LaPtSnSi in Cmcm was studied in r2SCAN meta-GGA, where its mean atomic volume equals 23 Å^3/atom. Within DFT (PBEsol), Zr6Sn3N2 in C2/m is found to have a mean atomic volume of 19 Å^3/atom. Ti2MoGe6 in C222 ((001)-plane biaxial strain: +1%) was studied in DFT-LDA, where its mean atomic volume equals 15 Å^3/atom. Within SG4, In7N2P5 in I-4m2 is found to have a mean atomic volume of 22 Å^3/atom. Ga3AlAs3Sb in R3m ((0001)-plane biaxial strain: -1.2%) was studied in N12, where its mean atomic volume equals 24 Å^3/atom. Within HSEsol, BaRu3Cu2 in P6/mmm is found to have a mean atomic volume of 17 Å^3/atom. Within DFT-LDA, MgHfPd2 in Fm-3m is found to have a mean atomic volume of 16 Å^3/atom. ZrCo2Zn in Fm-3m was studied in r2SCAN meta-GGA, where its mean atomic volume equals 13 Å^3/atom. Within DFT (PBEsol), YScGa6 in P4/mmm is found to have a mean atomic volume of 18 Å^3/atom. Within BEEF-vdW, Fe6GaAl5 in Cmmm (non-spin-polarized) is found to have a mean atomic volume of 12 Å^3/atom. C30H18 in P21/c was studied in rVV10, where its mean atomic volume equals 9 Å^3/atom. As measured, it has a volume of 9.30 Å³/atom (100 K, diffraction). Ge5Te6 in R-3m was studied in rev-vdW-DF2, where its mean atomic volume equals 27 Å^3/atom. Within r2SCAN meta-GGA, cubic ScPb2TaO6 in Fm-3m is found to have a mean atomic volume of 14 Å^3/atom. In3Ga4AlSb8 in Pm was studied in PET-OMAD-S (machine-learned potential), where its mean atomic volume equals 31 Å^3/atom. Within MACE-MPA-0+D3(BJ) (machine-learned potential), molybdenum(IV) selenide in P-6m2 (P = 1 GPa) is found to have a mean atomic volume of 20 Å^3/atom. Cu3BiSe4 in I-42m was studied in DFT-LDA, where its mean atomic volume equals 22 Å^3/atom. LiBSe2 in I-42d (-1.5% strain applied along the [001] axis) was studied in DFT (PBEsol), where its mean atomic volume equals 17 Å^3/atom. tin monocarbide in R3m was studied in r2SCAN50, where its mean atomic volume equals 15 Å^3/atom. Within r2SCAN meta-GGA, YCrO3 in Pnma (+1.6% uniaxial strain along [100]) (remark: not the ground state) is found to have a mean atomic volume of 11 Å^3/atom. Within optPBE-vdW, cinnabar (mercuric sulfide) is found to have a mean atomic volume of 26 Å^3/atom. Measurements on HgS (P3221) find a volume of 23.55 Å³/atom (diffraction). Within r2SCAN meta-GGA, YSc2S3 in P-3m1 (-1% strain applied along the [11-20] axis) is found to have a mean atomic volume of 19 Å^3/atom. Within r2SCAN meta-GGA, MnTe in F-43m (+0.75% biaxial strain in the (111) plane) is found to have a mean atomic volume of 33 Å^3/atom. Experimentally, unstrained MnTe (P63/mmc) has a volume of 24.89 Å³/atom (diffraction). greenockite (cadmium(II) sulfide) was studied in HSE06 hybrid DFT, where its mean atomic volume equals 26 Å^3/atom. Measurements on it find a volume of 25.12 Å³/atom (diffraction). tin(II) selenide in P63/mmc was studied in r2SCAN meta-GGA, where its mean atomic volume equals 28 Å^3/atom. In the lab, SnSe (Fm-3m) shows a volume of 27.27 Å³/atom (diffraction). In2Tl2Al3Sb7 in R3m was studied in DFT (PBEsol), where its mean atomic volume equals 33 Å^3/atom. Al2In4SbPAs4 in Cm was studied in DFT (PBEsol), where its mean atomic volume equals 27 Å^3/atom. Na4Li4HfSnO8 in P-1 was studied in r2SCAN meta-GGA, where its mean atomic volume equals 12 Å^3/atom. Within DFT (PBEsol), Pb3SnS2Se2 in Pmm2 (+1% uniaxial strain along [100]) is found to have a mean atomic volume of 27 Å^3/atom. Within PBEsol+D3, Ge3As2Sb in C2/m (remark: doubtful: it relaxed to a cell whose proportions differ from the given one's by over 8%) is found to have a mean atomic volume of 24 Å^3/atom. Within DFT (PBEsol), Cs2NaMnH6 in P-3m1 (-1.5% biaxial strain in the (0001) plane) is found to have a mean atomic volume of 18 Å^3/atom. Within r2SCAN+D4, C6H8Br4Hg2N2 in P-1 is found to have a mean atomic volume of 15 Å^3/atom. As measured, it has a volume of 15.39 Å³/atom (100 K, diffraction). Within PET-OMAD-S (machine-learned potential), SrCu2TiS4 in I222 (P = 3 GPa) is found to have a mean atomic volume of 19 Å^3/atom.